Simulation summary

compound	space group	case	experiment	theory	remark	result
AsSbSTe2	R3m, #160	-	-	PET-OMat-S+D3(BJ) (machine-learned potential)	-	lowest Γ-point phonon frequency excluding acoustic modes (imaginary reported as negative) 46.83 cm-1
CdI2-type FeBr2	-	-	saturation moment per atom 1.416 μB (in a saturating field, 4.2 K, magnetization above the metamagnetic transition at 3.15 T)	LDA (VWN)	-	net spin moment 0.0 μB per atom
Li3Bi	P63/mmc, #194	-	-	GGA-PBE	-	lowest Γ-point phonon frequency excluding acoustic modes (imaginary reported as negative) 39.05 cm-1
SnPb2Si3Ge6	P31m, #157	(0001) plane strained biaxially by -0.8%	-	PET-OMat-S (machine-learned potential)	-	lowest Γ-point phonon frequency excluding acoustic modes (imaginary reported as negative) 29.54 cm-1
InGaPAs	R3m, #160	(0001) plane strained biaxially by +0.75%	-	GGA-PBE	without LO-TO splitting	maximum zone-center phonon frequency (no LO-TO splitting) 322 cm-1
sphalerite (ZnS)	-	(001) plane strained biaxially by +1.5%	-	PBE+D3	-	strain energy per atom 2.754 meV atom⁻¹; mean in-plane stress σ∥ (positive = tensile) 1.312 GPa
TiSiO4	C2	+1% biaxial strain in the (001) plane	-	PET-OMat-S (machine-learned potential)	-	average volume per atom 21 A^3/atom
MnFe	P4/mmm, #123	ε_[001] = +0.8%, uniaxial	-	MEAM (force field)	-	average volume per atom 12 A^3/atom
LaLuO3	P3m1, #156	-	LaLuO3 (perovskite, Pnma): optical gap 5.6 eV	HSE	-	computed direct band gap 5.936 eV
Sc2YInO6	R3, #146	+1.5% biaxial strain in (0001), no Poisson relaxation	-	GLLB-SC	-	electron effective mass 0.55 m_e
AlB3N2Sb2	P3m1, #156	-	-	MS2	-	DOS within ~0.2 eV of EF 0.215 states/eV per atom
Bi3SbSe3Te3	R3m, #160	[11-20]–[1-100] shear strain: +1.5%	-	GFN1-xTB (tight binding)	-	strain energy per atom 0.446 meV atom⁻¹; shear stress σs 0.341 GPa
In2GaNAs2	Cm, #8	-	-	PBEsol+D3(BJ)	-	computed band gap 0.0 eV
In4HfGeSi2O14	Cm, #8	-	-	MACE-MPA-0 (machine-learned potential)	-	average volume per atom 13 A^3/atom
Cu2CdSnO4	P-3m1	at 5 GPa	-	GGA-PBEsol	-	computed band gap 0.0 eV
BiScO3	R3m, #160	-	-	GW (G₀W₀@PBEsol)	-	computed band gap 3.8 eV
CoPtNi	P3m1	-	-	EAM (force field)	-	average volume per atom 12 A^3/atom
ordered Cd0.5Zn0.5Te	P-4m2, #115	(001) plane strained biaxially by -2%	-	revTPSS	-	electron effective mass 0.09 m_e
FeSe	-	two-dimensional (2D) nanosheet, +1.6% equibiaxial in-plane strain	-	GGA-PBEsol	doubtful	DOS within ~0.2 eV of EF 0.648 states/eV per atom; strain energy per atom 3.572 meV atom⁻¹; mean normal membrane stress (tension positive) 1.320 N/m
Tl2MnCoBr6	P-3m1, #164	(0001) plane strained biaxially by +1.5%	-	GGA-PBE	-	DOS within ~0.2 eV of EF 0.694 states/eV per atom; largest single-site spin moment (m_max) 4.246 μB; strain energy per atom 0.923 meV atom⁻¹; mean in-plane stress σ∥ (positive = tensile) 0.357 GPa
TiSSe	P63mc, #186	cell parameters taken from SnSSe	-	PBE+D3(BJ)	-	average nearest-neighbor distance 2.529 Å; avg. NN distance at the Ti site (6 neighbors) 2.558 Å
Cu2MnSnTe4	I-42m	-	-	GGA-PBEsol	-	DOS within ~0.2 eV of EF 0.258 states/eV per atom; spin polarization near the Fermi level -1.61 %; largest single-site spin moment (m_max) 4.655 μB
Mg2GeO4	P-3m1, #164	-	-	PBE+U	-	electron effective mass 0.37 m_e
Ag2Se	Cmce, #64	-	-	GGA-PBE	doubtful: it relaxed to a cell whose proportions differ from the given one's by over 8%	bulk modulus B0 57 GPa